Computed values

ZnGa2Se4 in #40 was studied in DFT-PBEsol, where its V/N equals 24 Å³/atom.

CoZnTe2 in P-4m2 (-1.5% biaxial strain in the (001) plane) was studied in CHGNet 0.3.0+D3(BJ) (machine-learned potential), where its V/N equals 24 Å³/atom.

B2 CoAl in Pm-3m was studied in RPBE, where its V/N equals 12 Å³/atom.

HfSi3O8 in #21 was studied in DFT-PBEsol, where its V/N equals 10 Å³/atom.

Within PET-MAD-S 1.6 (machine-learned potential), Ag2TaNbO6 in R3 (+1.2% biaxial strain in the (0001) plane) is found to have a V/N of 12 Å³/atom.

Li6O2ClI in P4/mmm was studied in MACE-MPA-0 (machine-learned potential), where its V/N equals 13 Å³/atom.

In2Al4As4BiP in P3m1 (at 6 GPa) was studied in DFT-r2SCAN, where its V/N equals 24 Å³/atom.

When RbI (Fm-3m) is measured, the volume is 49.47 Å³/atom (diffraction). Within PET-OMat-S (machine-learned potential), B2 RbI is found to have a V/N of 45 Å³/atom.

FePtNi6 in #123 (+0.75% [001] uniaxial strain) was studied in DFT-PBE, where its V/N equals 12 Å³/atom.

Within MACE-MPA-0 (machine-learned potential), TiWRuAl2 in #107 (-1% [100] uniaxial strain) is found to have a V/N of 15 Å³/atom.

Within MACE-MPA-0 (machine-learned potential), HfSnS2Se2 in #8 ((001) in-plane biaxial strain of +2.4%) is found to have a V/N of 27 Å³/atom.

In experiments on Ag2O (Pn-3m), the volume is 17.50 Å³/atom (diffraction). Within DFT-r2SCAN, Ag2O in Fm-3m is found to have a V/N of 15 Å³/atom.

CdZn4S5 in #156 ((0001) in-plane biaxial strain of +1%) was studied in SevenNet-l3i5+D3(BJ) (machine-learned potential), where its V/N equals 21 Å³/atom.

Within DFT (LDA), Hf3Ag3Sn2 in #99 is found to have a V/N of 19 Å³/atom.

Within DFT-PBE, Ba2HfZrO6 in #225 (under an applied pressure of 6 GPa) is found to have a V/N of 14 Å³/atom.

When MnS (F-43m) at ambient pressure is measured, the volume is 21.95 Å³/atom (diffraction). Within DFT-PBEsol, MnS in #194 (under an applied pressure of 7.5 GPa) is found to have a V/N of 12 Å³/atom.